| formula | space group | case | functional | remark | result | lab value |
|---|---|---|---|---|---|---|
| MgAl | R-3m, No. 166 | uniaxially strained by +1.5% along [1-100], zero transverse strain | MS2 | - | average DOS within approximately ±0.2 eV of the Fermi level 0.415 states/eV per atom; mean Fermi speed 11.46 10⁵ m/s | - |
| CrCoP | Pmn21 | - | PBE | - | V/N 11.2 A^3/atom | - |
| Pt2WGa | Fm-3m, No. 225 | - | SevenNet-0 (machine-learned potential) | without LO-TO splitting | ω_max(Γ) 135 cm⁻¹ | - |
| WMoO5 | C2/m | C2/m order with 71% unlike pairs | PBEsol | - | average DOS within approximately ±0.4 eV of the Fermi level 0.334 states/eV per atom; ΔE relative to the Amm2 configuration -0.997 meV per atom | - |
| yttrium niobate | Cmmm, No. 65 | at 3 gigapascals | LAK | - | direction-averaged hole mass m_h (harmonic mean) 2.242 m₀ | - |
| YInTe2Cl2 | - | 2D sheet, isotropic in-plane strain of +4.8% | HSE06 | - | calculated band gap E_g 2.70 eV | - |
| orthorhombic germanium monosulfide | Pnma, No. 62 | - | r²SCAN+rVV10 | - | ΔE_f -0.32 eV atom⁻¹ | formation enthalpy = -69 kJ/mol (orthorhombic) |
| aluminum tantalate | Cmc21, No. 36 | biaxially strained by +1.5% in the (001) plane, cell otherwise fixed | vdW-DF-C09 | - | calculated band gap E_g 3.10 eV | - |
| In4Sb3N | P-43m, No. 215 | - | SevenNet-l3i5 (machine-learned potential) | - | ΔE_f 0.12 eV atom⁻¹ | - |
| Sb2IrCoO6 | P4mm, No. 99 | - | rev-vdW-DF2 | - | average DOS within approximately ±0.2 eV of the Fermi level 0.703 states/eV per atom; spin polarization near the Fermi level -40.11 %; max. atomic spin moment m_s 2.064 μ_B | - |
| Ni2CuZn3 | P4/mmm, No. 123 | -1% equibiaxial strain in (110) | RPBE | - | V/N 12.7 A^3/atom | - |
| cupric oxide | P42/mmc, No. 131 | +0.5% equibiaxial strain in (001) | PET-OMat-S (machine-learned potential) | without LO-TO splitting | ω_max(Γ) 520 cm⁻¹ | unstrained CuO (monoclinic (tenorite), C2/c): highest zone-centre phonon = 625 cm⁻¹ (powder, 300 K, Raman spectroscopy) |
| Ba3RhSbO7 | I4mm, No. 107 | - | MACE-MPA-0 (machine-learned potential) | - | compression modulus 97 GPa | - |
| Sb2SSeTe | R3m | +1.5% biaxial strain in the (0001) plane, other dimensions held | PBE+D3(BJ) | - | mean NN distance 2.874 Å; shortest S–X distance (X in the first shell) 2.728 Å; maximum first-shell bond length around sulfur 2.728 Å | - |
| SnHfSiO6 | P2, No. 3 | - | PBE0@PBE | - | calculated band gap E_g 5.89 eV | - |
| InGa2Al3Sb6 | Pm | - | PBE0@PBE | - | calculated min. direct gap 1.953 eV | - |
| ScSbSe2Te | - | 2D sheet | PBE | - | mean NN distance 2.786 Å; z_max − z_min of the atomic positions 6.777 Å; lattice parameter a 4.078 Å; average distance from the Sc site to its 3 nearest neighbors 2.643 Å | - |
| ordered Ge0.4Si0.6 | Imm2, No. 44 | uniaxial [001] strain of +1% | r2SCAN | - | maximum first-shell bond length around silicon 2.404 Å; mean lateral strain ε_lat -0.253 % | - |
| CrB-type calcium monosilicide | - | - | WC | - | average DOS within approximately ±0.2 eV of the Fermi level 0.465 states/eV per atom; direction-averaged Drude plasma frequency 3.084 eV; directionally averaged resistivity–mean free path product 23.77 10⁻¹⁶ Ω m² | - |
| famatinite Ga0.75Al0.25As | - | +0.5% equibiaxial strain in (100) | PBEsol | - | E_strain 0.369 meV per atom; avg. in-plane stress (+ = tension) 0.546 GPa | - |
| Pt2Pd2GeSi3 | Pm, No. 6 | strained +3% in shear between [100] and [010] | PBEsol | - | average DOS within approximately ±0.2 eV of the Fermi level 0.248 states/eV per atom; E_strain 3.252 meV per atom; shearing stress 2.322 GPa | - |
| BaGa2ZrO6 | P4/mmm, No. 123 | - | PBEsol | - | V/N 11.2 A^3/atom | - |
| HfZrNb2O8 | Pmm2, No. 25 | -0.5% equibiaxial strain in (001) | PBEsol | - | V/N 10.5 A^3/atom | - |
| tetragonal bismuth oxychloride | - | - | LDA | - | elastic modulus C33 79.09 GPa; elastic modulus C44 27.27 GPa; Poisson's ratio ν_H in the Hill approximation 0.296 | - |
| SnSiO4 | P2 | - | PBEsol | - | conduction-band effective mass 0.44 m₀ | - |
| silicon carbide | P63mc, No. 186 | +1% equibiaxial strain in (0001) | PBEsol | - | calculated band gap E_g 1.82 eV | unstrained SiC (hexagonal, P63mc): band gap = 3.26 eV |
| ZrSSe | P3m1, No. 156 | uniaxial [11-20] strain of +1.2% | GFN1-xTB (tight binding) | doubtful: it relaxed to a cell whose proportions differ from the given one's by over 8% | calculated min. direct gap 0.251 eV | - |
| Pt6GeSi2 | P-62m | - | PBE | - | lattice parameter a 6.673 Å; lattice constant c 3.561 Å; mass per unit volume 15.71 g/cm³; mean NN distance 2.447 Å | - |
| MoCo2B4 | Immm | - | AM05 | - | V/N 8.0 A^3/atom | volume = 8.34 Å³/atom (diffraction) |
| LuBa2Cu3O6 | P4/mmm | -2% biaxial strain in the (110) plane | PET-OMat-S (machine-learned potential) | - | E_strain 6.914 meV per atom; avg. in-plane stress (+ = tension) -3.858 GPa | - |
| γ-silicon nitride | Fd-3m, No. 227 | -1.6% equibiaxial strain in (110) | BLYP | doubtful | direction-averaged hole mass m_h (harmonic mean) 0.697 m₀ | - |
| SrC2N2Te2 | C2/c | - | r2SCAN | - | ΔE_f -0.28 eV atom⁻¹ | - |